Simulation summary

crystal, symmetry, system, functional, remark, result, experiment
tetragonal Hg2Rh, P4/mmm, "neutral Rh-site vacancy (V(Rh)), 24-atom host supercell, Rh-rich regime", HSE, doubtful: it includes the strain energy of another functional's geometry, formation energy 0.9 eV, -
hexagonal Ni2Nb(10-10) surface, P6_3/mmc, 8.2 Å thin film, r²SCAN, -, mean distance to the nearest neighbour 2.448 Å; distance between the film's outermost nuclei 7.000 Å; shortest distance between two atoms 2.277 Å, -
cubic Cu3Ba4O6Se, Im-3m, "neutral interstitial O (O(i)), 28-atom supercell", HSE, -, density of states within about 0.4 eV of the Fermi level 0.127 states/eV per atom, -
cubic WFr2Br6(111) surface, Fm-3m, 12.3 Å thin film, r2SCAN+rVV10, -, work function 4.1 eV, -
Heusler GaMnCo2, -, "substitutional Lu impurity at the Mn site (Lu(Mn)), sublattice concentration 1/8", r²SCAN, -, substitution energy 0.7 eV, -
monoclinic Al3TiAg3Co, P2, -, MACE-MPA-0 (machine-learned potential), -, volume 16 Å³ per atom, -
tetragonal V5B2P, I4/mcm, "neutral P-on-vanadium antisite defect (P(V)) (14-fold site), 32-atom supercell", PBEsol+DMFT, -, largest lasting moment of a d shell in the paramagnet 0.108 μB; largest instantaneous moment of a d shell 1.823 μB, -
tetragonal ZnAu2Sc2Mg3, P-4m2, "substitutional Ni impurity at the Zn site (Ni(Zn)), sublattice concentration 1/4", MS-B86bl, -, density of states within about 0.4 eV of the Fermi level 0.489 states/eV per atom, -
tetragonal cadmium(II) selenide, P4_2/mnm, -, GAM, -, shear modulus (Hill average) 11.68 GPa; Young's modulus (Hill average) 31.58 GPa; elastic constant C11 46.17 GPa; elastic constant C12 26.82 GPa; elastic constant C13 28.19 GPa; elastic constant C33 64.61 GPa, "CdSe (P63mc): shear modulus = 15.3 GPa, Young's modulus = 42.17 GPa (polycrystal, 295 K, from pulse-echo speeds of sound)"
inverse Heusler CoMn2Sb(110) surface, -, 4.2 Å thin film, vdW-DF-cx, -, net magnetic moment 2.1 μB per atom, -
triclinic In8AgCu3Au2, P1, -, GGA-PBEsol, -, density of states within about 0.4 eV of the Fermi level 0.363 states/eV per atom; energy of mixing from AuAg2In4 and AuCu2In4 in the C2/m structure 7.305 meV/atom, -
trigonal NbTa5C6, P-3m1, "substitutional Hf impurity at the Nb site (Hf(Nb)), sublattice concentration 1/4", BEEF-vdW, doubtful: it includes the strain energy of another functional's geometry, substitution energy -1.0 eV, -